First-principles data

olivine-type cadmium orthogermanate by r2SCAN+D3 -> a 11.119 Å, lattice constant b 6.575 Å, lattice parameter c 5.210 Å; vs measured: a = 11.12, b = 6.57, c = 5.19 Å (diffraction, on the paper's own axes)
Ru2VGe [Fm-3m] by rVV10 -> a 6.069 Å
matlockite-type barium fluoride chloride by MS2 -> a 4.401 Å, lattice parameter c 7.217 Å; vs measured: a = 4.39, c = 7.23 Å (E0_1 type)
vacancy-ordered double perovskite cesium tin(IV) bromide [Fm-3m] by DFT (r2SCAN) -> a 10.989 Å; vs measured: a = 10.79 Å (J1_1 (K2PtCl6 type), diffraction)